DFT results

When rock-salt ScN [Fm-3m] is calculated with PBE, the bulk modulus is 199 GPa. Experimentally, ScN (Fm-3m) has a bulk modulus of 221 GPa (powder, synchrotron XRD in a diamond anvil cell to 53.9 GPa).

We ran PBE on LaAlNb<sub>2</sub>O<sub>8</sub> [C2, no. 5] (remark: doubtful) and found that its hole mass (harmonic mean over directions) is 2.345 m_e.

When VN [P6<sub>3</sub>mc, no. 186] is calculated with CHGNet 0.3.0 (machine-learned potential) (remark: doubtful: it relaxed to a cell whose proportions differ from the given one's by over 8%), the volume is 10.6 Å³ per atom. In the lab, VN (Fm-3m) shows a volume of 8.82 Å³/atom (293 K, diffraction).

When CrTiSiN [R3m, no. 160] ((0001)-plane biaxial strain: +2%) is calculated with PBEsol, the net magnetic moment is 0.22 μB per atom.

When Cs<sub>2</sub>PtC<sub>2</sub> [P-3m1, no. 164] ((10-10)-plane biaxial strain: -2.25%) is calculated with r2SCAN, the lattice constant c is 5.101 Å, the density is 5.590 g/cm³, the mean distance to the nearest neighbour is 2.204 Å, the shortest distance from C to its first shell of neighbours is 1.260 Å and the longest distance from C to its first shell of neighbours is 1.260 Å. In the lab, unstrained Cs2PtC2 (P-3m1) shows a = 5.63, c = 5.229 Å (diffraction).

When ZnTiH<sub>6</sub> [R-3m, no. 166] (at p = 20 GPa) is calculated with PET-OMat-S (machine-learned potential) (remark: doubtful: it relaxed to a cell whose proportions differ from the given one's by over 8%), the volume is 5.3 Å³ per atom.

When InAlP<sub>2</sub> [P-4m2, no. 115] ([001] axis strained uniaxially by -1%) is calculated with revPBE+D3(BJ), the volume is 22.2 Å³ per atom.

When ZrRu<sub>2</sub>N<sub>3</sub> [P-3m1, no. 164] is calculated with PET-OMat-S (machine-learned potential), the lowest optical phonon at the zone centre (negative if imaginary) is -129.6 cm⁻¹.